At the r2SCAN+rVV10 level, AgSb2S3Br [P21/m] shows a magnetic moment of 0.0 Bohr magnetons per atom. According to the learned potential PET-MAD, BiSnKAs$_2$ [P3m1] has an E(lowest other structure found) − E(crystal) with both relaxed by an MLIP alone of -5 meV atom⁻¹. According to r2SCAN, from the optical spectrum, Nb$_3$Hf$_2$ [I4/mmm] has a Drude plasma frequency of 5.99 eV. At the r2SCAN+U level, CoAs2O6 [P-31m] shows a volumetric mass density of 5.66 g/cm3 and a formation energy with respect to competing phases of -62 meV atom⁻¹. At the derived from perturbation theory for the dielectric response (r2SCAN) level, WOCl3 [Imm2] shows a largest principal refractive index of 2.33 and a largest principal Born effective charge of W of 9.43 e. At the DFT-r2SCAN level, CsGeI3 [R3m] shows an average volume per atom of 45 Å³ per atom. As measured, it has a volume of 42.79 Å³/atom (293 K, diffraction). At the DFT-r2SCAN level, Pd$_3$Lu$_2$Sr [P4/mmm] shows a width of the spectral range with hyperbolic behavior of 0.00 eV, a chroma C* of 22, a CIELAB lightness of 81, a red–green coordinate a* of 0.00, a CIELAB b* of 22 and a lowest principal plasma energy of 4.67 eV. According to r2SCAN+rVV10, ScSr$_2$SbO$_6$ [Fm-3m] has an average volume per atom of 13 Å³ per atom. At the PET-MAD, in a cluster expansion on structures that the potential relaxed and DFT didn't level, MgBaSbAs [I4/mmm] (pair: As Sb) (remark: or higher) shows a T for full site disorder (MLIP-based CE) of 4000 K. According to DFT-PBEsol, ThBiSb [I4/mmm] has an ω$_{ln}$ of 8.7 meV and a λ$_{ep}$⟨(ħω)²⟩ of 28 meV². At the r2SCAN+rVV10 with independent particles and HSE06's gap, where absorption reaches 1 per μm level, hexagonal La$_2$O$_2$S [P-3m1] (gap: HSE06, wavelength: 532, thickness: 500) (remark: by direct transitions alone, 0.53 eV above the indirect gap) shows an E(α = 1 μm⁻¹) of 4.66 eV. At the r2SCAN+rVV10 level, K$_2$P$_2$S$_6$ [Immm] shows an E$_{form}$ of -0.8 eV atom⁻¹. According to DFT-HSE06, SeO$_2$ [Ama2] has a calculated energy band gap of 4.9 eV. According to DFT-PBE, AuRbC$_4$ [P6/mmm] has an average volume per atom of 19 Å³ per atom. At the DFT-r2SCAN level, AlLi$_3$Sb$_2$ [Ibam] shows an electronic dielectric constant of 9.69. At the DFT-PBE level, KSbS2 [C2/c] shows a hole effective mass in the heaviest direction of 2.34 m_e, a hole density-of-states effective mass of 1.36 m_e, an energy separation between the highest and second-highest valence bands at the VBM k-point of 0.52 eV, a smallest separation ΔE$_{min}$ to the next band for near-edge hole states of 0.45 eV and a m*$_{max}$ (electrons and holes, all directions) of 4.08 m_e.